Q: What does HSE06+D3(BJ) give for C32H30O8S2 (P-1, no. 2)?
A: The calculated minimum vertical band gap is 1.235 eV and the orientationally averaged effective hole mass (harmonic average) is 5.639 m₀.

Task: estimate the r²SCAN result for HfMo2N2 (Immm, no. 71).
Answer: bulk elastic modulus 290 GPa

Q: What does GGA-PBEsol give for As3CsCu2Mg2 (Pmmm, no. 47)?
A: The formation enthalpy is -0.30 eV per atom.

Q: What does GGA-PBEsol give for Al2Li3PdZr2 (P3m1, no. 156)?
A: The calculated bandgap is 0.00 eV.

Task: estimate the GGA-PBEsol result for Co4Ni (Immm, no. 71) (+2% (100) biaxial strain).
Answer: longest Ni–neighbour distance in the first coordination sphere 2.490 Å and strain perpendicular to the (100) plane -1.227 %

Q: What does LDA give for As2HfSi2Zr (P4mm, no. 99)?
A: The density of states within about 0.2 eV of the Fermi energy is 0.345 states/eV per atom.

Q: What does SCAN give for CMgZr3 (Pm-3m, no. 221)?
A: The V/N is 19.3 A^3/atom.

Q: What does GGA-PBEsol give for In2AlP2As (Cm)?
A: The me* is 0.08 m₀.

Q: What does GGA-PBEsol give for IrNbSi (Pnma, no. 62)?
A: The V/N is 14.6 A^3/atom.
Experimentally, it has a volume of 14.76 Å³/atom (diffraction).

Task: estimate the rSCAN result for Pd2Si (P63/mmc, no. 194).
Answer: V/N 14.1 A^3/atom
Experiment gives Pd2Si (P-62m) a volume of 13.94 Å³/atom (diffraction).

Q: What does r²SCAN give for BrCl2Li2Rb (Immm, no. 71) (uniaxially strained by +1.6% along [010])?
A: The V/N is 24.7 A^3/atom.

Task: estimate the PET-MAD-S 1.6 (machine-learned potential) result for CdMg2S4Sn (C2/m, no. 12).
Answer: V/N 20.1 A^3/atom

Task: estimate the GGA-PBEsol result for Al5Cu2Ni2Si3 (Fmm2, no. 42).
Answer: V/N 14.4 A^3/atom

Q: What does r²SCAN give for Au2GaMg (P63/mmc, no. 194)?
A: The density of states within about 0.2 eV of the Fermi energy is 0.210 states/eV per atom.

Task: estimate the HSE result for AgAs4Hf2 (P-4m2, no. 115) (remark: doubtful: it includes the strain energy of another functional's geometry).
Answer: formation enthalpy -0.69 eV per atom

Q: What does GGA-PBEsol give for Al2As3B3Sb2 (Imm2, no. 44) (uniaxially strained by +2% along [010])?
A: The calculated bandgap is 0.00 eV.

Q: What does mBEEF give for CoFe (Pmma, no. 51) (remark: not the ground state)?
A: The total magnetic moment per atom is 2.13 Bohr magnetons per atom.
In experiments on CoFe (CsCl type (B2), Pm-3m), the saturation moment per atom is 2.35 μB (atomically ordered).

Q: What does r²SCAN give for F6GaMo (Fm-3m, no. 225)?
A: The formation enthalpy is -2.72 eV per atom.

Task: estimate the HSE06+D3(BJ) result for 3R-Se2Ta (R3m, no. 160) (6 GPa).
Answer: V/N 18.9 A^3/atom
When Se2Ta (P63/mmc) at ambient pressure is measured, the volume is 21.75 Å³/atom (diffraction).

Q: What does GGA-PBEsol give for Al5AsGa2P6 (R3m, no. 160) (2 GPa)?
A: The orientationally averaged effective hole mass (harmonic average) is 0.375 m₀.

Q: What does LDA (VWN) give for S2Sb2Se (R3m, no. 160)?
A: The calculated minimum vertical band gap is 0.327 eV.
Experimentally, S2Sb2Se (alloy, Pnma) has a band gap of 1.42 eV (film, optical transmission).

Q: What does r²SCAN give for MgCo2AsP (I4mm) (remark: doubtful: it includes the strain energy of another functional's geometry)?
A: The formation enthalpy is -0.36 eV per atom.

Q: What does GGA-PBEsol give for Cl6CsNiRh (P-31m, no. 162) (+4.5% [11-20]/[1-100] shear strain)?
A: The largest atomic spin magnetic moment is 1.220 Bohr magnetons, the strain energy is 1.258 meV atom⁻¹ and the shear stress τ is 0.412 GPa.

Q: What does HSE06+BSE give for Pt2S4Se2Zr (P3m1, no. 156)?
A: The median of the optical transition energies is 2.626 eV.

Task: estimate the BLYP+D3(BJ) result for Mg4SSe3 (Pmm2).
Answer: θD^el 272.2 K

Q: What does LDA give for C22H24S2 (P-1, no. 2) (2 GPa) (remark: doubtful: the result may owe much to the strain of another method's geometry)?
A: The orientationally averaged effective hole mass (harmonic average) is 2.276 m₀.

Q: What does GGA-PBEsol give for Pd2B (I4/mcm)?
A: The unit-cell edge length a is 5.361 Å, the unit-cell edge length c is 4.824 Å, the theoretical density is 10.72 g/cm^3 and the mean nearest-neighbor separation is 2.316 Å.
Experiment gives Pd2B (orthorhombic, Pnnm) a density of 9.93 g/cm³ (theoretical density from lattice).

Task: estimate the r²SCAN+D4 result for AgAl2CuSe4 (I-42m, no. 121).
Answer: V/N 22.8 A^3/atom

Q: What does PET-OMat-S (machine-learned potential) give for Ag3Ni4 (I4/mmm, no. 139)?
A: The single-crystal elastic constant C44 is 67.65 GPa, the νH is 0.352, the polycrystalline P-wave velocity is 4.454 km s⁻¹, the isotropic aggregate VS is 2.126 km s⁻¹ and the θD^el is 297.6 K.

Task: estimate the r²SCAN+D3(BJ) result for F3H3Mo (R3m, no. 160) (8 GPa) (remark: doubtful).
Answer: me* 2.81 m₀

Task: estimate the PET-MAD-S 1.6 (machine-learned potential) result for Li2MgS3SeZr (Pm, no. 6).
Answer: V/N 18.6 A^3/atom

Task: estimate the WC result for CoFe2Pd3 (P2/m, no. 10).
Answer: total magnetic moment per atom 1.49 Bohr magnetons per atom